Computed values

According to r2SCAN meta-GGA, CaAs2P (space group P-1) has a volume per atom of 22.4 A^3/atom.

According to r2SCAN+rVV10, Sr3(AsO4)2 (space group R-3m) has a volume per atom of 13.7 A^3/atom.

At the r2SCAN meta-GGA level, Ca5As4P4 (space group C2/m) shows a volume per atom of 23.9 A^3/atom.

According to r2SCAN meta-GGA, LiNi4Zn8 (space group I4/mmm) has a volume per atom of 13.4 A^3/atom.

According to r2SCAN meta-GGA, Rh5Ir3 (space group P4/mmm) has a volume per atom of 13.9 A^3/atom.

According to DFT (PBEsol), CrGe2 (space group I4/mmm) has a volume per atom of 13.5 A^3/atom.

At the r2SCAN meta-GGA level, D019 ZrNi3 shows a volume per atom of 12.8 A^3/atom. Measurements on it find a volume of 13.27 Å³/atom (diffraction).

At the r2SCAN meta-GGA level, zircon-type scandium vanadate shows a volume per atom of 11.7 A^3/atom. Measurements on it find a volume of 11.79 Å³/atom (296 K, diffraction).

According to r2SCAN meta-GGA, θ-alumina (space group C2/m) has a volume per atom of 9.4 A^3/atom. In experiments on it, the volume is 9.37 Å³/atom (diffraction).

At the r2SCAN meta-GGA level, CuAu-I Ga0.5Al0.5As shows a volume per atom of 22.8 A^3/atom.

At the r2SCAN meta-GGA level, Li2AcPd3 (space group P6/mmm) shows a volume per atom of 17.8 A^3/atom.

At the r2SCAN meta-GGA level, protactinium monocarbide (PaC) (space group Fm-3m) shows a volume per atom of 16.4 A^3/atom.

At the r2SCAN meta-GGA level, PrRh2Ge2 (space group I4/mmm) shows a volume per atom of 18.3 A^3/atom. In experiments on it, the volume is 17.95 Å³/atom (diffraction).

At the r2SCAN meta-GGA level, Cu2CdIn2Se5 (space group C2221) shows a volume per atom of 25.4 A^3/atom.

At the r2SCAN meta-GGA level, CuGeAs2 (space group I-42d) shows a volume per atom of 21.2 A^3/atom.

At the r2SCAN meta-GGA level, Ba2YNbO6 (space group Fm-3m) shows a volume per atom of 15.1 A^3/atom. As measured, it has a volume of 14.99 Å³/atom (diffraction).

According to r2SCAN+U, CaNi4O8 (space group R-3m) has a volume per atom of 11.9 A^3/atom.

According to r2SCAN meta-GGA, lanthanum aluminum germanide (LaAlGe) (space group I4_1md) has a volume per atom of 23.6 A^3/atom. As measured, it has a volume of 23.23 Å³/atom (diffraction).

According to r2SCAN+rVV10, ScCrC2 (space group P63/mmc) has a volume per atom of 10.3 A^3/atom.

According to r2SCAN meta-GGA, VRh2 (space group Cmcm) has a volume per atom of 13.6 A^3/atom.

At the r2SCAN meta-GGA level, NaCl-type hafnium carbide shows a volume per atom of 12.5 A^3/atom.

At the r2SCAN meta-GGA level, Sr2Ti2Sb2OF2 (space group I4/mmm) shows a volume per atom of 19.8 A^3/atom.

At the r2SCAN meta-GGA level, Mn2Co3Si (space group Cmmm) shows a volume per atom of 11.1 A^3/atom.

According to r2SCAN meta-GGA, ScTi3N4 (space group Cmmm) has a volume per atom of 9.9 A^3/atom.

According to r2SCAN meta-GGA, Y4In2O (space group I4/mmm) has a volume per atom of 25.2 A^3/atom.

According to r2SCAN meta-GGA, α-molybdenum disilicide (space group I4/mmm) has a volume per atom of 13.4 A^3/atom. When it is measured, the volume is 13.42 Å³/atom (diffraction).

According to r2SCAN meta-GGA, Er2AlSi3 (space group Pnma) has a volume per atom of 19.5 A^3/atom.

At the r2SCAN meta-GGA level, titanium monoboride (TiB) (space group Pnma) shows a volume per atom of 10.6 A^3/atom. When it is measured, the volume is 10.67 Å³/atom (diffraction).

At the r2SCAN meta-GGA level, UMn6Ge6 (space group Immm) shows a volume per atom of 14.8 A^3/atom.

At the r2SCAN meta-GGA level, SrWN3 (space group P1) shows a volume per atom of 14.4 A^3/atom.

According to r2SCAN meta-GGA, Na2HfO3 (space group Pnma) has a volume per atom of 13.9 A^3/atom.

At the r2SCAN+rVV10 level, zinc-blende gallium bismuthide shows a volume per atom of 31.5 A^3/atom.